DFT results

Crystal  Symmetry  Functional  Volume per atom [Å^3/atom]  expt.
TlLaO2Cl2  P4mm, No. 99  r2SCAN+rVV10  18.2  -
Cs2S  Fm-3m, No. 225  r2SCAN+rVV10  43.8  Cs2S (Pnma): volume = 39.93 Å³/atom (diffraction)
BaNi2Ge2  C2/m, No. 12  r2SCAN+rVV10  20.2  -
K2Mo3O10  Fmm2  r²SCAN  12.9  K2Mo3O10 (C2/c): volume = 16.02 Å³/atom (diffraction)
MnCrCl4  Fdd2, No. 43  r2SCAN+U  22.9  -
LiI  I-43m, No. 217  GGA-PBE  41.7  LiI (Fm-3m): volume = 27.00 Å³/atom (diffraction)
K7Mn2O6I3  P-6, No. 174  r²SCAN  32.4  -
(SF2)(N3S3F3)  P1, No. 1  r2SCAN+rVV10  15.8  -